* MoSSe in R3m: HISS calculated E$_{g}$ 1.4 eV; vs measured: MoSSe (P3m1): optical gap 1.78 eV (film, 1 layer, 0 K, photoluminescence of the neutral exciton)
* tetragonal AcIO$_{2}$Sr in I4mm, S dopant on an I site ($\mathrm{S_{I}}$), 1 of 5 replaced: r²SCAN cell length a 4.298 Å, cell parameter along the c axis 13.75 Å, average bond length at the dopant site (22 nearest neighbors) 4.071 Å, lattice volume change on a per-atom basis -1.627 %
* tetragonal Ta$_{2}$MoCo intermetallic in P4/mmm, (1 1 0) surface, film thickness 4.5 Å: GGA-PBEsol near-Fermi-level density of states (DOS, window half-width ≈ 0.2 eV) 0.926 states/eV per atom
* orthorhombic cadmium zinc sulfide (Cd$_{4}$ZnS$_{5}$) in Imm2, (1 0 0) surface, film thickness 8.1 Å: HSEsol EA 4.0 eV
* LiAgMoO4 in I-4: HSEsol calculated E$_{g}$ 4.3 eV
* orthorhombic lanthanum palladium tin germanide (La$_{2}$Pd$_{4}$Sn$_{3}$Ge) in C222, Zn dopant on a Sn site ($\mathrm{Zn_{Sn}}$) (4-fold site), 1 of 9 replaced: r²SCAN+D3(BJ) near-Fermi-level density of states (DOS, window half-width ≈ 0.4 eV) 0.541 states/eV per atom
* orthorhombic chromium germanide (CrGe$_{2}$) in Pnma, (0 0 1) surface, film thickness 4.1 Å: PET-OMat-S (machine-learned potential) specific surface energy 1.5 J m-2
* Hg2SSe in P3m1: r²SCAN cell length a 4.286 Å, cell parameter along the c axis 7.021 Å
* trigonal Ti$_{3}$MoAl$_{2}$ intermetallic in P$\bar{3}$m1: HSE near-Fermi-level density of states (DOS, window half-width ≈ 0.2 eV) 0.251 states/eV per atom
* rhombohedral Bi$_{6}$O$_{12}$Te in R$\bar{3}$, Ge dopant on a Bi site ($\mathrm{Ge_{Bi}}$), Ge doping level: 16.7%: MS-PBEl M$_{tot}$ per cell 1 μB, highest spin magnetic moment among all atomic sites 0.361 μB
* hexagonal Ba$_{5}$InAl$_{5}$ intermetallic in P$\bar{6}$m2, neutral interstitial C ($\mathrm{C_{i}}$), 33-atom cell, μ$_{i}$ = μ$_{i}$(pure element): PET-OMat-S (machine-learned potential) ΔE$_{f}$ 1.5 eV
* orthorhombic magnesium niobium sulfide (MgNb$_{2}$S$_{4}$) in Pnnm, (0 0 1) surface, film thickness 5.0 Å: r²SCAN EA 4.6 eV
* cubic IrCoGa$_{2}$ intermetallic in Fm$\bar{3}$m: r²SCAN near-Fermi-level density of states (DOS, window half-width ≈ 0.4 eV) 0.394 states/eV per atom, spin polarisation of the electronic states near the Fermi level 12.42 %, highest spin magnetic moment among all atomic sites 1.135 μB
* In2S3 in P21/m: r²SCAN (remark: doubtful: it includes the strain energy of another functional's geometry) formation enthalpy -0.8 eV/atom; vs measured: In2S3 (I41/amd): formation enthalpy -82.8 kcal/mol (Knudsen mass spectrometry)
* Ti2CoIn in C2/m: PET-OMat-S (machine-learned potential) G$_{H}$ 41.31 GPa, Hill Young's modulus E$_{H}$ 108.8 GPa, ν (Hill average) 0.317, speed of sound (longitudinal, polycrystalline) 4.830 km s⁻¹, speed of sound (shear waves, polycrystal) 2.500 km s⁻¹, Debye temperature (elastic) 324.5 K
* AsHgP, (11$\bar{2}$0) slab, about 9 Å thick, orientation given in the ordered crystal's axes, with bismuth in place of the outermost phosphorus: r²SCAN (remark: doubtful: the gap is so narrow that the bands may be crossed or inverted) calculated direct band gap 0.405 eV
* hexagonal Co$_{2}$Al$_{5}$ intermetallic in P6$_{3}$/mmc, Ru dopant on an Al site ($\mathrm{Ru_{Al}}$) (next to 6 Al and 6 Co), 1 of 20 replaced: r²SCAN substitutional energy 1.1 eV
* FeNa2O4Tl in No. 10: GGA-PBEsol highest spin magnetic moment among all atomic sites 3.758 μB
* MgCdZn4Te6 in Pmm2, neutral Te interstitial, 24-atom cell, from the pure elements: GAM (remark: doubtful: it includes the strain energy of another functional's geometry) ΔE$_{f}$ 2.8 eV
* Zr2Nb2CN in P4mm, W substituting for Nb (next to 4 C and 1 N), 1 in 8: HSE near-Fermi-level density of states (DOS, window half-width ≈ 0.4 eV) 0.424 states/eV per atom
* AmP in Fm-3m, (001) surface, 11.2 Å film: MS-B86bl magnetic moment 3.0 μB per atom
* monoclinic calcium rhodium germanide (CaRhGe$_{2}$) in C2/m, Cu dopant on a Rh site ($\mathrm{Cu_{Rh}}$), 1 of 8 replaced: HSE substitutional energy 1.3 eV
* CaPS3 in R-3, sheet, 2 layers: HSE06+D3 ionization potential (IP) 7.5 eV
* orthorhombic CsKCdSn intermetallic in Amm2: PBE0 calculated widest gap in the density of states around E$_{F}$ 1.188 eV, calculated E$_{gap}$ (HOMO-LUMO) 1.188 eV
* trigonal potassium palladium nickel hydride (K$_{2}$PdNiH$_{6}$) in P$\bar{3}$m1, (11$\bar{2}$0) surface, film thickness 5.6 Å: GAM (remark: doubtful: it includes the strain energy of another functional's geometry) specific surface energy 0.3 J m-2
* rhombohedral CP$_{3}$Se$_{3}$Y$_{8}$ in R$\bar{3}$m: r²SCAN+SOC near-Fermi-level density of states (DOS, window half-width ≈ 0.4 eV) 0.457 states/eV per atom
* rhombohedral silver aluminum sulfide (AgAlS$_{2}$) in R$\bar{3}$m, Cu dopant on an Ag site ($\mathrm{Cu_{Ag}}$), Cu doping level: 14.3%: HSE calculated widest gap in the density of states around E$_{F}$ 2.675 eV, calculated E$_{gap}$ (HOMO-LUMO) 2.675 eV; vs measured: undoped AgAlS2 (chalcopyrite, I-42d): band gap 3.13 eV
* tetragonal TaVRh$_{6}$ intermetallic in P4/mmm, neutral vanadium on the Ta site, 32-atom cell, μ$_{i}$ = μ$_{i}$(pure element): r²SCAN+SOC (remark: doubtful: it includes the strain energy of another functional's geometry) ΔE$_{f}$ 0.9 eV
* Gadox (Gd$_{2}$O$_{2}$S), (11$\bar{2}$0) surface, film thickness 3.8 Å: r²SCAN specific surface energy 1.1 J m-2
* Ti2Mo2SSe7 in P3m1, neutral Ti vacancy (site 2 of 2), 36-atom cell: rev-vdW-DF2 (remark: doubtful: the cells may differ in a second way, such as a distortion that only some of them made, so their differences needn't come from the stated change) near-Fermi-level density of states (DOS, window half-width ≈ 0.4 eV) 0.363 states/eV per atom
* monoclinic yttrium lutetium bismuth oxide (YLuBi$_{2}$O$_{8}$) in C2: HSE mean atomic volume 13 Å3/atom
* CGaTa$_{2}$ MAX phase in P6$_{3}$/mmc, Re dopant on a Ta site ($\mathrm{Re_{Ta}}$), 1 of 16 replaced: GGA-PBEsol substitutional energy 1.7 eV